Calculated properties

Ga2Al3P2As3 (space group Imm2, No. 44) / GW (G0W0@PBE) / calculated Eg: 2.02 eV
CoCu3 (space group Cmmm) / DFT (PBEsol) / calculated density: 9.289 g/cm3 / avg. NN distance rNN: 2.428 Å / cell length a: 2.647 Å / cell parameter along the b axis: 4.071 Å / unit-cell parameter c: 8.283 Å / mean Co-site bond distance (CN = 14): 2.598 Å
lead tungstate (space group I4_1/amd, No. 141) / DFT-LDA (remark: doubtful: it includes the strain energy of another functional's geometry) / heat of formation: -2.09 eV per atom [measured: PbWO4 (tetragonal, I41/a): formation enthalpy = -1121 kJ/mol]
zirconium monosilicide (space group F-43m, No. 216) / vdW-DF-cx / relative energy E_rel (reference: Pnma structure): 1488 meV atom⁻¹
BST50 (space group Pm, No. 6), +2.4% (100) biaxial strain, out-of-plane dimension fixed / rVV10 / electron effective mass m*: 0.72 m_e
LiCaPb (space group P-6m2, No. 187) / PET-OMat-S (machine-learned potential) (remark: without LO-TO splitting) / highest-frequency Γ mode without LO–TO splitting: 321 cm-1
Cu3Au-type NbIr3 / DFT (r2SCAN) / V/N: 14.8 Å^3/atom [measured: volume = 14.72 Å³/atom (diffraction)]
SnSiO4 (space group P2, No. 3), (010) in-plane biaxial strain of +1.6% / DFT-LDA / calculated Eg: 1.98 eV
Ga6Te3Se2S, 2D slab, uniaxially strained by +6% along a shortest lattice vector / DFT (PBE) (remark: doubtful) / conduction band minimum below the vacuum level: 4.74 eV
TaMo (space group Cmmm, No. 65) / DFT (PBE) / density of states N(E) averaged over approximately EF ± 0.2 eV: 0.726 states/eV per atom / average electron speed at the Fermi level: 6.453 10⁵ m/s
NiAuPd2In2 (space group P3m1, No. 156) / DFT (PBE) / density of states N(E) averaged over approximately EF ± 0.2 eV: 0.434 states/eV per atom
Fe2CoPd (space group P4/mmm) / EAM (force field) / bulk modulus B: 156 GPa
NiPbC (space group F-43m, No. 216) / DFT (PBE) / heat of formation: 1.52 eV per atom
ZnGeO2 (space group Cmc2_1, No. 36), external pressure of 1.5 GPa / DFT-LDA / V/N: 11.1 Å^3/atom
Ta2O5 (space group I4/mmm) / SevenNet-0 (machine-learned potential) / relative energy E_rel (reference: Pmmn structure): 104.4 meV atom⁻¹
B2NP (space group R3m, No. 160) / DFT (PBE) (remark: without LO-TO splitting) / highest-frequency Γ mode without LO–TO splitting: 971 cm-1